stannite copper cadmium germanium sulfide was studied in DFT-HSE06, where its calculated band gap equals 1.6 eV. As measured, Cu2CdGeS4 (Pmn21) has a band gap of 2.04 eV (powder, external quantum efficiency edge).
Within DFT-r2SCAN, tetragonal TiCoPt (I4mm) is found to have a net magnetic moment of 0.4 μB per atom.